CaCu5-type YFe5: calculated and measured properties

Volume
- calculated, r2SCAN: 14.94 Å³/atom
- experiment: 13.90 Å³/atom (diffraction)

Lattice constant a
- calculated, r2SCAN: 5.135 Å
- experiment: 4.87 Å (diffraction)

Lattice constant c
- calculated, r2SCAN: 3.928 Å
- experiment: 4.06 Å (diffraction)